CrVAs2Cl2 in #187 by DFT-LDA (remark: doubtful) => D(E) averaged from about 0.4 eV below to about 0.4 eV above E$_{F}$ 0.586 states/eV per atom, largest single-site spin moment (m$_{max}$) 0.745 μB
ScBN$_{2}$ in P3m1 by PET-OMat-S (machine-learned potential) => lowest ω$_{opt}$(Γ) (< 0 if imaginary) -53.29 1/cm
Heusler MnCo$_{2}$Si in Fm$\bar{3}$m by DFT (PBEsol) => volume per atom 10.8 Å³ per atom; vs experimental value: volume 11.09 Å³/atom (diffraction)
Ga$_{5}$AlAs$_{5}$Bi in P3m1 by DFT (PBEsol) (remark: doubtful) => shear modulus (VRH average) 24.41 GPa, aggregate Young's modulus Y (VRH) 64.84 GPa, C$_{11}$ 94.01 GPa, C$_{12}$ 64.57 GPa, C$_{13}$ 28.01 GPa, C$_{33}$ 136.2 GPa